SevenNet-0 (machine-learned potential) predicts that a (100)-oriented HfIrSi2 surface (Pmn21, #31) (4.0 Å film) has a γ_surf of 1.04 J/m^2.
PBEsol gives In substituting for Si (site 8 of 12) in GeSi3 (P3m1) (1 in 48) a ΔE_sub of 1.19 eV.
PBEsol predicts that CoRuAl2 (P4/mmm, #123) has a DOS near EF (about ±0.2 eV) of 0.567 states/eV per atom and an average Fermi velocity of 3.856 10⁵ m/s.
r²SCAN predicts that LuCuAuIn (F-43m, #216) has a formation enthalpy of -0.54 eV/atom.
PET-OMat-S (machine-learned potential) gives a (001)-oriented AgPdMn2As2 surface (P-4m2, #115) (13.0 Å film) (remark: not the ground state) a γ_surf of 0.54 J/m^2.
PBE gives a substitutional Sb impurity at the Ge site (Sb_Ge) in Cd2Zn2SiGeS8 (C2/m, #12) (1 in 4) a unit-cell parameter a of 12.89 Å, a lattice constant b of 7.370 Å, a length of lattice vector c of 7.399 Å, an average nearest-neighbor distance at the 6-coordinate dopant site of 2.646 Å and a change in average atomic volume of 1.220 %.
optB88-vdW predicts that a (11-20)-oriented TlBiSeTe surface (R3m, #160) (8.7 Å film) has a conduction band minimum below the vacuum level of 3.91 eV.
PBE predicts that a 2D sheet of SbAsN2 has a mixing enthalpy ΔH_mix with respect to AsN and SbN in the same 2D structure of -2.069 meV per atom.
PBEsol predicts that a (11-20)-oriented LiNiOS surface (R3m, #160) (9.1 Å film) has a γ_surf of 0.85 J/m^2.
r²SCAN predicts that a (010)-oriented BeZn2S2Se surface (Imm2, #44) (22.2 Å film) has a theoretical band gap of 3.19 eV.
PBEsol predicts that the (100) surface of CoNiAl2 (P21) (13.7 Å film) has a DOS near EF (about ±0.2 eV) of 0.651 states/eV per atom.
PBEsol predicts that CeLaH4 (R-3m, #166) has a unit-cell parameter a of 3.875 Å and a length of lattice vector c of 19.06 Å.
PBE+D3 gives a sheet of Sb2Te3 a conduction band minimum below the vacuum level of 4.40 eV.
PBE+D3(BJ) gives a neutral S-on-Se antisite (next to 3 W) in TaWS2Se2 (P3m1) (24-atom cell, from the pure elements) a ΔEf of -0.51 eV.
PBEsol predicts that a (001) slab of powellite (CaMoO4) (11.3 Å film) has an ionization energy of 7.40 eV.
MACE-MPA-0 (machine-learned potential) gives Na4Mg2SeS3 (Fmm2) a volume per atom of 26.5 Å³ per atom.
r2SCAN+rVV10 predicts that a 2D sheet of Ge2SSe (Pmc21, #26) (3 layers) (remark: doubtful) has an ionization energy of 4.59 eV. In the lab, Ge2SSe (alloy, Pnma) shows an ionisation energy of 5.6 eV (XPS).
PBEsol gives a substitutional Re impurity at the W site (Re_W) (site 1 of 2) in W2MoCrC4 (Pmm2, #25) (25% Re) a DOS near EF (about ±0.4 eV) of 0.208 states/eV per atom.
PBE gives the (11-20) surface of CdS (P63/mmc) (15.3 Å film) an ionization energy of 5.99 eV. When CdS (P63mc) is measured, the ionisation energy is 7.21 eV.
PBEsol predicts that Au (Fm-3m, #225) has a DOS near EF (about ±0.4 eV) of 0.305 states/eV per atom, a modulus of rigidity (Hill average) of 24.06 GPa, a Hill Young's modulus EH of 69.02 GPa, an elastic tensor component C11 of 193.4 GPa, an elastic tensor component C12 of 166.0 GPa and an elastic tensor component C44 of 35.07 GPa. When it is measured, the shear modulus is 27.9 GPa (fcc), the Young's modulus is 80 GPa, the C11 is 190 GPa, the C12 is 157 GPa (fcc) and the C44 is 42 GPa (cubic, single crystal, 296.5 K).
LDA predicts that a substitutional F impurity at the O site (F_O) in ZrO2 (Ccce, #68) (under -3.6% of biaxial strain in the (110) plane, 1 in 16) has a theoretical largest spacing between adjacent energy levels near the Fermi level of 3.630 eV and a theoretical HOMO-LUMO energy gap ΔEHL of 0.000 eV. In experiments on undoped ZrO2 (phase not stated), the band gap is 5.8 eV (indirect).
PBE predicts that the (11-20) surface of AlB2P3 (P3m1) (3.4 Å film) has an ionization energy of 5.65 eV.
PBE predicts that a substitutional I impurity at the Se site (I_Se) in Pb2SSe (R-3m, #166) (1 in 7) has a theoretical largest spacing between adjacent energy levels near the Fermi level of 0.553 eV and a theoretical HOMO-LUMO energy gap ΔEHL of 0.000 eV. In the lab, undoped PbS0.5Se0.5 (alloy, Fm-3m) shows a band gap of 0.33 eV (300 K).
PBEsol gives Ge3Si7 (Cm) a unit-cell parameter a of 6.750 Å, a lattice constant b of 3.899 Å and a length of lattice vector c of 16.04 Å.